DFT results

When the rhombohedral magnesium silicon nitride(11-20) surface (R-3m) (7.1 Å film) is calculated with r2SCAN+rVV10, the ionization potential is 4.32 eV.
When tetragonal SnSiO4 (I4_1md) is calculated with r²SCAN, the effective mass of electrons is 0.30 m_e.
We ran GGA-PBEsol on a two-dimensional structure of tin monoxide and found that its theoretical electronic band gap is 2.95 eV.
When Ta3GeSi5 (C2) is calculated with r²SCAN, the mean density of states in a window of roughly ±0.2 eV centred on E_F is 0.344 states/eV per atom.
We ran rigid-ion Morse (force field) on the tetragonal SrCaTi2O6(100) surface (I-42m) (8.2 Å film) and found that its surface energy γ is 1.56 J/m².
We ran MACE-MPA-0 (machine-learned potential) on the orthorhombic copper diselenide(010) surface (Pnnm) (12.5 Å film) and found that its surface energy γ is 0.10 J/m².
When a two-dimensional structure of rhombohedral tantalum disulfide (R-3m) (1 layer) is calculated with rev-vdW-DF2, the energy of cleavage is 0.50 J/m².
When the tetragonal silicon disulfide(110) surface (11.4 Å film) is calculated with GGA-PBE (remark: doubtful: it includes the strain energy of another functional's geometry), the surface energy γ is 0.57 J/m².
When the (100) surface of ZrTiO4 (C2/m) (12.2 Å film) is calculated with GGA-PBEsol, the surface energy γ is 0.90 J/m².
We ran GGA-PBEsol on a (111) slab of Fe3Ni (about 8 Å thick) and found that its theoretical electronic band gap is 0.00 eV.
When CaZrO3 (Imma) is calculated with PBE+U, the average volume per atom is 13.4 A^3/atom. When CaZrO3 (Pm-3m) is measured, the volume is 12.99 Å³/atom (diffraction).
We ran r²SCAN on the monoclinic Bi4S3Te3(010) surface (Cm) (6.3 Å film) (remark: doubtful: it includes the strain energy of another functional's geometry) and found that its surface energy γ is 0.41 J/m².
When trigonal Co2Cu (P-3m1) is calculated with GGA-PBEsol, the unit-cell edge length a is 2.463 Å and the lattice constant c is 6.104 Å.
When CdHgAsI (R3m) is calculated with PBE0, the theoretical widest DOS gap near the Fermi level E_F is 0.687 eV and the theoretical gap between the highest occupied and lowest unoccupied levels is 0.687 eV.
We ran GGA-PBE on a two-dimensional structure of AlBN2 and found that its unit-cell edge length a is 2.773 Å, its lattice parameter b is 4.998 Å and its thickness d from the bottommost to the topmost atom is 0.000 Å.
We ran r²SCAN on CuAu-ordered Ga2AsP (P-4m2) and found that its B_0 is 82 GPa.
We ran GGA-PBEsol on monoclinic Cd3HgSTe2Se (Cm) and found that its average volume per atom is 30.2 A^3/atom.
When the theta-aluminum oxide(100) surface (5.8 Å film) is calculated with HSE, the theoretical smallest direct gap is 5.896 eV. As measured, bulk Al2O3 (α (corundum), R-3c) has a band gap of 9.0 eV (approximate value).
We ran LDA on the rhombohedral copper chromium disulfide(11-20) surface (R3m) (6.9 Å film) (remark: doubtful: it includes the strain energy of another functional's geometry) and found that its surface energy γ is 0.91 J/m².
We ran r²SCAN on the Co_Ni defect in CaF2-type nickel disilicide (1 in 8) and found that its substitutional energy is -0.66 eV.
We ran MACE-MPA-0+D3(BJ) (machine-learned potential) on the neutral Va_Se defect (site 3 of 3) in trigonal In4Se3S (P3m1) (32-atom cell, from the pure elements) and found that its formation energy is 2.47 eV.
We ran GGA-PBE on CsCl-type LiPb and found that its unit-cell edge length a is 3.562 Å, its volumetric mass density is 7.868 g cm⁻³, its average nearest-neighbour interatomic distance is 3.085 Å and its shortest nearest-neighbor distance is 3.085 Å. Experimentally, it has a = 3.529 Å (β, CsCl type, high-temperature form).
When a two-dimensional structure of trigonal Ga2SeS (P3m1) (2 layers) is calculated with HSE06@PBE (remark: doubtful), the ionization potential is 5.86 eV.
When a (010) film of CaF2 (about 8 Å thick, with H for the outermost F) is calculated with GGA-PBE, the ionization potential is 5.40 eV.
When Cd6Te5Se (Cm) is calculated with vdW-DF, the reciprocal of the direction-averaged inverse hole effective mass is 0.127 m_e.
When the trigonal Cd2SeTe(11-20) surface (P3m1) (6.7 Å film) is calculated with GGA-PBEsol, the ionization potential is 5.62 eV.
We ran GGA-PBEsol on the (100) surface of Ru2CuAl (Pmn21) (8.6 Å film) and found that its vacuum work function is 4.92 eV.
We ran LAK on triclinic TaNbMo2As8 (P1) and found that its mean density of states in a window of roughly ±0.4 eV centred on E_F is 0.391 states/eV per atom.
When the (0001) surface of D019 Fe3Ga (P63/mmc) (4.1 Å film) is calculated with PW91, the mean density of states in a window of roughly ±0.2 eV centred on E_F is 1.087 states/eV per atom, the spin polarisation of the electronic states near the Fermi level is -71.78 % and the largest local magnetic moment (spin contribution) is 2.530 μB.
We ran GGA-PBE on monoclinic Mg5Zn3S6SeTe (Cm) and found that its effective mass of electrons is 0.20 m_e.
We ran GGA-PBE on tetragonal MoWO6 (P4mm) and found that its average volume per atom is 14.5 A^3/atom.
We ran r2SCAN+rVV10 on the Cl_S defect in 2H-WSSe (P6_3mc) (1 in 8) (remark: doubtful: the moment doesn't fit the electron count, so bands are partly filled on this k-mesh) and found that its total spin moment m_s of the cell is 0.625 μB and its largest local magnetic moment (spin contribution) is 0.169 μB.